Simulation summary

Calculations on La₂GaSi₂Ge (No. 187) (on the lattice of La2GaAl2Ge) with DFT-LDA yield a calculated band gap of 0.0 eV.

Calculations on strontium trisulfide (SrS₃) (No. 113) with BEEF-vdW yield an E_form of -1.1 eV/atom.

With DFT (PBEsol), we obtain for InGaB₂N₄ (No. 121) a lowest zone-center optical phonon frequency (negative if imaginary) of 205.2 1/cm, a ⟨ε∞⟩ of 6.377, a n∞ (orientational average) of 2.525 and a refractive index difference ne − no of 0.114.

Calculations on S (P42/mnm) with r2SCAN+D3(BJ) (remark: doubtful) yield a volume of 23 Å³ per atom. Experimentally, S (Fddd) has a volume of 25.32 Å³/atom (diffraction).

Calculations on ZnGaNO (Pca21) with r2SCAN+rVV10 yield a volume of 12 Å³ per atom.

With r2SCAN meta-GGA, we obtain for AlGaN₂ (No. 156) (3 + 3 superlattice) a lattice thermal conductivity at room temperature, averaged over x, y and z of 134.9 W/mK, a lattice thermal conductivity perpendicular to the c axis at room temperature of 167.7 W/mK, a phonon thermal conductivity along the c-axis at room temperature of 69.40 W/mK and an isotopically pure lattice thermal conductivity κ_pure at room temperature, averaged over x, y and z of 146.5 W/mK.

With BEEF-vdW, we obtain for Zr₂Ta₂CoIrSi₄ (No. 21) a calculated band gap of 0.0 eV.

Calculations on Ta₂W₂Cu (No. 139) with vdW-DF2 yield an E_form of 0.1 eV/atom.

With SOGGA11, we obtain for Ag₂Sn (No. 2) a calculated band gap of 0.0 eV.

With HSE03, we obtain for spinel CdIn2O4 (Fd-3m) (-2% biaxial strain in the (110) plane) a calculated band gap of 2.3 eV.

Calculations on Hf₄Ge₃C (No. 221) with r2SCAN meta-GGA yield a volume of 18 Å³ per atom.

Calculations on TiIrGe (No. 187) with SevenNet-0 (machine-learned potential) yield a volume of 15 Å³ per atom.

Calculations on CaPtAs₂O₈ (No. 12) with HSE06 hybrid DFT yield a calculated band gap of 3.3 eV.

With r2SCAN meta-GGA, we obtain for MnIn₂S₂Se₂ (No. 1) a conduction-band effective mass of 0.18 m0.

Calculations on Mo2W2Se7S (Cm) (-0.5% uniaxial strain along [001]) with r2SCAN+D3(BJ) yield a volume of 20 Å³ per atom.

With r2SCAN meta-GGA, we obtain for SnSi₄C (No. 44) (at 12 GPa) (remark: without LO-TO splitting) a highest Γ-point phonon frequency of 621 1/cm.

With DFT-LDA, we obtain for CaSb₂S₃O (No. 8) an E_form of -1.1 eV/atom.

With PET-MAD-S 1.6 (machine-learned potential), we obtain for Mg₂Zn₃Se₂Te₃ (No. 160) a Hill-averaged shear modulus GH of 20.31 GPa, a Young's modulus (Voigt–Reuss–Hill average) of 53.06 GPa, a c11 of 77.77 GPa, a c12 of 30.46 GPa, a c13 of 26.72 GPa and a c33 of 86.89 GPa.

With SevenNet-l3i5 (machine-learned potential), we obtain for InMnVBr₆ (No. 149) (remark: without LO-TO splitting) a highest Γ-point phonon frequency of 218 1/cm.

With r2SCAN meta-GGA, we obtain for NbVP (No. 189) an E_form of -1.0 eV/atom.

Calculations on 2H-WS2 (P63/mmc) (-1% uniaxial strain along [1-100]) with HSE06+D3(BJ) yield a calculated band gap of 1.6 eV. When unstrained WS2 (P63/mmc) is measured, the band gap is 1.4 eV (bulk, indirect).

Calculations on SiSn (No. 58) with HSE06 hybrid DFT yield a calculated band gap of 0.7 eV.

Calculations on BaCaSb₂N₂ (No. 115) with HSE06 hybrid DFT (remark: doubtful: it includes the strain energy of another functional's geometry) yield an E_form of -0.2 eV/atom.

With DFT (PBEsol), we obtain for IrPt₄ (No. 87) (-2% uniaxial strain along [110]) an average DOS within approximately ±0.2 eV of the Fermi level of 1.511 states/eV per atom, a strain energy of 5.264 meV/atom and an axial stress under uniaxial loading (tensile positive) of -5.711 GPa.

With r2SCAN+D3(BJ)+SOC, we obtain for HfZr2Rh6Ga3 (Immm) (at 7.5 GPa) an average DOS within approximately ±0.4 eV of the Fermi level of 0.276 states/eV per atom.

With DFT (PBEsol), we obtain for BaSm2O3 (P-3m1) an average DOS within approximately ±0.2 eV of the Fermi level of 2.727 states/eV per atom, a near-EF spin polarization of 94.71 %, a Hill-averaged shear modulus GH of 61.48 GPa, a Young's modulus (Voigt–Reuss–Hill average) of 154.2 GPa, a c11 of 183.3 GPa and a c12 of 57.86 GPa.

Calculations on InAsS3Se (P1) with DFT (PBEsol) yield an E_form of -0.2 eV/atom.

With rVV10, we obtain for Zr3Se4Te2 (P-3m1) (remark: without LO-TO splitting) a highest Γ-point phonon frequency of 237 1/cm.

Calculations on Cu₂VS₄ (No. 111) with optB88-vdW yield a volume of 21 Å³ per atom.

Calculations on LaCo₂B₂ (No. 139) (at 12 GPa) with r2SCAN meta-GGA yield an average DOS within approximately ±0.2 eV of the Fermi level of 0.387 states/eV per atom, a ħω_p (directional average) of 4.090 eV, a Drude ħω_p (ab-plane component) of 3.695 eV, a free-carrier plasma energy in the c direction of 4.783 eV, a bulk resistivity × MFP, directional mean of 13.62 10⁻¹⁶ Ω m² and a ρλ figure of merit for basal-plane transport of 16.17 10⁻¹⁶ Ω m².

Calculations on Cs₂SrCdBi₂ (No. 115) with HSE06 hybrid DFT yield a Debye temperature from elastic wave velocities of 116.4 K.

With WC, we obtain for Hf4CN (I-4m2) (remark: doubtful: it includes the strain energy of another functional's geometry) an E_form of -1.1 eV/atom.